Simulation summary

We ran GGA-PBEsol on hafnium titanate (HfTiO4) (space group I-4m2, no. 119) (biaxial ε_∥ = +2.4%, (001) plane) and found that its lattice parameter along the a axis is 3.971 Å, its c-axis length is 9.730 Å, its density ρ is 6.285 g/cm^3, its average nearest-neighbor distance ⟨d_NN⟩ is 1.987 Å, its distance from hafnium to the closest atom in its first coordination shell is 2.043 Å and its d_max from Hf to its first coordination shell is 2.106 Å. In experiments on unstrained HfTiO4 (Pbcn), the density is 7.21 g/cm³.
We ran GGA-PBE on SnWO5 (space group Pmn2_1, no. 31) (biaxial ε_∥ = -1%, (001) plane) and found that its lattice parameter along the a axis is 3.779 Å, its b is 3.854 Å, its c-axis length is 13.81 Å, its density ρ is 6.316 g/cm^3, its average nearest-neighbor distance ⟨d_NN⟩ is 1.896 Å and its distance from oxygen to the closest atom in its first coordination shell is 1.791 Å.
We ran PBE+D3(BJ) on β-gallium monosulfide (space group P6_3/mmc, no. 194) (biaxial ε_∥ = +1.5%, (0001) plane) and found that its lattice parameter along the a axis is 3.641 Å, its c-axis length is 15.30 Å, its density ρ is 3.850 g/cm^3, its average nearest-neighbor distance ⟨d_NN⟩ is 2.356 Å, its distance from gallium to the closest atom in its first coordination shell is 2.356 Å and its d_max from Ga to its first coordination shell is 2.449 Å. In the lab, unstrained GaS (hexagonal (lamellar), P63/mmc) shows a density of 3.86 g/cm³. In the lab, unstrained GaS (α, hexagonal, P63/mmc) shows a = 3.59, c = 15.44 Å.
When Mg2SnSiN4 (space group I-4, no. 82) (-1.6% [001] uniaxial strain) is calculated with GGA-PBE, the lattice parameter along the a axis is 4.772 Å, the c-axis length is 8.746 Å, the density ρ is 4.193 g/cm^3, the average nearest-neighbor distance ⟨d_NN⟩ is 1.896 Å, the distance from magnesium to the closest atom in its first coordination shell is 2.088 Å and the d_max from Mg to its first coordination shell is 2.137 Å.
When Mg2BrCl3 (space group Cm, no. 8) is calculated with PBE+D3(BJ), the lattice parameter along the a axis is 13.56 Å, the b is 3.670 Å, the c-axis length is 6.343 Å, the density ρ is 2.795 g/cm^3 and the average nearest-neighbor distance ⟨d_NN⟩ is 2.529 Å.
We ran PBE+D3(BJ) on WMoS4 (space group P-6m2, no. 187) (-1% [1-100] uniaxial strain) and found that its lattice parameter along the a axis is 3.129 Å, its c-axis length is 12.12 Å, its density ρ is 6.555 g/cm^3, its average nearest-neighbor distance ⟨d_NN⟩ is 2.395 Å, its distance from tungsten to the closest atom in its first coordination shell is 2.399 Å and its d_max from W to its first coordination shell is 2.407 Å.
We ran GGA-PBEsol on AlIn3P4 (space group P-43m, no. 215) and found that its lattice parameter along the a axis is 5.770 Å, its density ρ is 4.281 g/cm^3 and its average nearest-neighbor distance ⟨d_NN⟩ is 2.445 Å.
We ran GGA-PBE on La2V6Co11 (space group R-3m, no. 166) and found that its lattice parameter along the a axis is 8.659 Å and its c-axis length is 11.98 Å.
We ran GGA-PBE on a sheet of TiS2 and found that its lattice parameter along the a axis is 3.412 Å, its average nearest-neighbor distance ⟨d_NN⟩ is 2.429 Å and its height difference Δz between the highest and lowest atoms is 2.841 Å.
We ran GGA-PBE on a 2D form of niobium(IV) sulfide (NbS2) and found that its lattice parameter along the a axis is 3.345 Å, its average nearest-neighbor distance ⟨d_NN⟩ is 2.483 Å and its height difference Δz between the highest and lowest atoms is 3.123 Å.
When Lu5Ni2In4 (space group Pbam, no. 55) is calculated with GGA-PBE, the lattice parameter along the a axis is 7.837 Å, the b is 17.62 Å and the c-axis length is 3.543 Å.
When cesium hexabromoselenate(IV) (Cs2SeBr6) (space group Fm-3m, no. 225) is calculated with GGA-PBEsol, the lattice parameter along the a axis is 10.68 Å, the density ρ is 4.499 g/cm^3, the average nearest-neighbor distance ⟨d_NN⟩ is 2.843 Å, the distance from bromine to the closest atom in its first coordination shell is 2.577 Å and the d_max from Br to its first coordination shell is 2.577 Å.
When magnesium germanium nitride (MgGeN2) (space group R3m, no. 160) (biaxial ε_∥ = +0.75%, (0001) plane) is calculated with GGA-PBEsol, the lattice parameter along the a axis is 3.224 Å, the c-axis length is 16.15 Å, the density ρ is 4.281 g/cm^3, the average nearest-neighbor distance ⟨d_NN⟩ is 1.882 Å, the distance from magnesium to the closest atom in its first coordination shell is 2.000 Å and the d_max from Mg to its first coordination shell is 2.143 Å. Experimentally, unstrained MgGeN2 (Pna21) has a density of 4.41 g/cm³ (X-ray density, X-ray powder diffraction).
We ran r²SCAN on cubic germanium(II) telluride and found that its lattice parameter along the a axis is 5.974 Å, its density ρ is 6.236 g/cm^3 and its average nearest-neighbor distance ⟨d_NN⟩ is 2.987 Å. Experiment gives it a = 6.01 Å (rocksalt) and a density of 6.16 g/cm³ (cubic, 298 K).
We ran r²SCAN on CuInSn (space group I4mm, no. 107) (P = 2 GPa) and found that its lattice parameter along the a axis is 3.116 Å, its c-axis length is 12.42 Å, its density ρ is 8.182 g/cm^3, its average nearest-neighbor distance ⟨d_NN⟩ is 2.817 Å, its distance from copper to the closest atom in its first coordination shell is 2.809 Å and its d_max from Cu to its first coordination shell is 3.116 Å.
When GeSi5 (space group P3m1, no. 156) (+2% [0001] uniaxial strain) is calculated with GGA-PBE, the lattice parameter along the a axis is 3.886 Å, the c-axis length is 19.44 Å, the density ρ is 2.782 g/cm^3, the average nearest-neighbor distance ⟨d_NN⟩ is 2.389 Å, the distance from silicon to the closest atom in its first coordination shell is 2.384 Å and the d_max from Si to its first coordination shell is 2.456 Å.
When L21 AuAgZn2 is calculated with GGA-PBEsol, the lattice parameter along the a axis is 6.240 Å, the density ρ is 11.91 g/cm^3 and the average nearest-neighbor distance ⟨d_NN⟩ is 2.702 Å. In experiments on it, a = 6.296 Å (L2_1 Cu2MnAl type, slow cooled to room temperature).
When Ta4Nb3C7 (space group R-3m, no. 166) (biaxial ε_∥ = +3%, (0001) plane) is calculated with GGA-PBEsol, the lattice parameter along the a axis is 3.236 Å, the c-axis length is 52.71 Å, the density ρ is 11.32 g/cm^3, the average nearest-neighbor distance ⟨d_NN⟩ is 2.242 Å, the distance from carbon to the closest atom in its first coordination shell is 2.229 Å and the d_max from C to its first coordination shell is 2.268 Å.
We ran GGA-PBEsol on L12 Au3Ni (space group Pm-3m) (at 6 GPa) and found that its lattice parameter along the a axis is 3.931 Å, its density ρ is 17.76 g/cm^3, its average nearest-neighbor distance ⟨d_NN⟩ is 2.780 Å, its distance from gold to the closest atom in its first coordination shell is 2.780 Å, its d_max from Au to its first coordination shell is 2.780 Å and its volumetric strain is -2.977 %.
When TiSiN2O (space group Cc, no. 9) (+0.5% [001] uniaxial strain) is calculated with GGA-PBEsol, the lattice parameter along the a axis is 9.534 Å, the b is 5.794 Å, the c-axis length is 5.111 Å, the density ρ is 2.822 g/cm^3, the average nearest-neighbor distance ⟨d_NN⟩ is 1.710 Å and the distance from titanium to the closest atom in its first coordination shell is 1.809 Å.
When monoclinic aluminum orthoniobate (+1% [001] uniaxial strain) is calculated with GGA-PBEsol, the lattice parameter along the a axis is 12.14 Å, the b is 3.763 Å, the c-axis length is 6.539 Å, the density ρ is 4.304 g/cm^3, the average nearest-neighbor distance ⟨d_NN⟩ is 1.865 Å and the distance from oxygen to the closest atom in its first coordination shell is 1.798 Å. Experimentally, AlNbO4 (C2/m) has a = 12.156, b = 3.735, c = 6.489 Å (X-ray powder diffraction, on the paper's own axes).
When Mo2GaC MAX phase (biaxial ε_∥ = -3.6%, (11-20) plane) is calculated with r²SCAN, the lattice parameter along the a axis is 3.014 Å, the c-axis length is 12.60 Å, the density ρ is 8.836 g/cm^3, the average nearest-neighbor distance ⟨d_NN⟩ is 2.214 Å, the distance from gallium to the closest atom in its first coordination shell is 2.677 Å and the d_max from Ga to its first coordination shell is 3.192 Å. In the lab, unstrained Mo2GaC (MAX phase, P63/mmc) shows a = 3.01, c = 13.18 Å. In the lab, unstrained Mo2GaC (P63/mmc) shows a density of 8.79 g/cm³ (theoretical density from lattice parameters).
When HfZr4Ti3Si8 (space group Pm, no. 6) (biaxial ε_∥ = -0.75%, (001) plane) is calculated with GGA-PBE, the lattice parameter along the a axis is 6.781 Å, the b is 3.713 Å, the c-axis length is 10.46 Å, the density ρ is 5.746 g/cm^3, the average nearest-neighbor distance ⟨d_NN⟩ is 2.547 Å and the distance from titanium to the closest atom in its first coordination shell is 2.585 Å.
We ran r2SCAN+D3(BJ) on Sb4Se3Te3 (space group P-1, no. 2) and found that its lattice parameter along the a axis is 4.156 Å, its b is 7.126 Å, its c-axis length is 10.31 Å, its density ρ is 6.142 g/cm^3, its average nearest-neighbor distance ⟨d_NN⟩ is 2.867 Å and its distance from selenium to the closest atom in its first coordination shell is 2.754 Å.